{"formula": "alpha-Ti", "xc": "PET-OMAD-S (machine-learned potential)", "remark": "without LO-TO splitting", "highest zone-center phonon frequency [cm⁻¹]": 228}
{"formula": "fcc NbH₂", "case": "-2.4% uniaxial strain along [001]", "xc": "DFT-r2SCAN", "remark": "without LO-TO splitting", "highest zone-center phonon frequency [cm⁻¹]": 1311}
{"formula": "trigonal scandium aluminum nitride ScAlN₂", "sg": "#156", "xc": "SevenNet-l3i5 (machine-learned potential)", "remark": "without LO-TO splitting", "highest zone-center phonon frequency [cm⁻¹]": 698}
{"formula": "CsCl-type ScAg", "xc": "DFT-r2SCAN", "remark": "without LO-TO splitting", "highest zone-center phonon frequency [cm⁻¹]": 165}
{"formula": "rhombohedral CaMgSi₂O₆", "sg": "#148", "xc": "DFT-PBEsol", "remark": "without LO-TO splitting", "highest zone-center phonon frequency [cm⁻¹]": 791, "lab value": "CaMgSi2O6 (C2/c): highest zone-centre phonon 1074 cm⁻¹ (powder, FTIR absorption peak)"}
{"formula": "CoAgAl2", "sg": "Fm-3m", "xc": "DFT-PBE", "remark": "without LO-TO splitting", "highest zone-center phonon frequency [cm⁻¹]": 276}
{"formula": "tetragonal BGaAl₂N₄", "sg": "#82", "xc": "DFT-PBEsol", "remark": "without LO-TO splitting", "highest zone-center phonon frequency [cm⁻¹]": 787}
{"formula": "orthorhombic Ta₂NbCN₂", "sg": "#38", "xc": "DFT-r2SCAN", "remark": "without LO-TO splitting", "highest zone-center phonon frequency [cm⁻¹]": 763}